[DFT-r2SCAN] La3Sc (space group Imm2), +2.4% uniaxial strain along [010], other dimensions held (remark: doubtful: the average over energy may be far from the value at the Fermi level itself, and can even change the other way): DOS near E_F (about ±0.2 eV) = 1.641 states/eV per atom
[PW91] BaFCl (space group P4/nmm), in the PbFCl lattice: harmonic mean of the directional hole effective masses = 1.430 mₑ
[SevenNet-l3i5 (machine-learned potential)] HfZrVN3 (space group Imm2), under biaxial strain of +2% in the (001) plane, other dimensions fixed: E(ε) − E(0) = 14.99 meV/atom, average in-plane normal stress (+ tensile, − compressive) = 10.30 GPa
[DFT-PBEsol] TaMoC2 (space group R-3m), biaxial ε_∥ = +3.6%, (10-10) plane: density of states at the Fermi level = 0.461 states/eV per atom, average electron speed at the Fermi level = 6.040 10⁵ m/s, E(ε) − E(0) = 52.59 meV/atom, average in-plane normal stress (+ tensile, − compressive) = 20.74 GPa
[DFT-PBE] LiCuMn4S8 (space group F-43m): net magnetic moment μ = 0.72 μ_B/atom
[DFT-PBE] Ga6PNAs3Sb (space group Cm), biaxial ε_∥ = -0.5%, (010) plane: volume per atom = 21.7 A^3/atom
[DFT-PBE] orthorhombic BaTiO3, under biaxial strain of +2% in the (010) plane, other dimensions fixed: calculated VBM–CBM gap = 2.47 eV; vs measured: unstrained BaTiO3 (P4mm): band gap = 3.2 eV
[GFN1-xTB (tight binding)] ReRu9 (space group P-6m2): volume per atom = 14.3 A^3/atom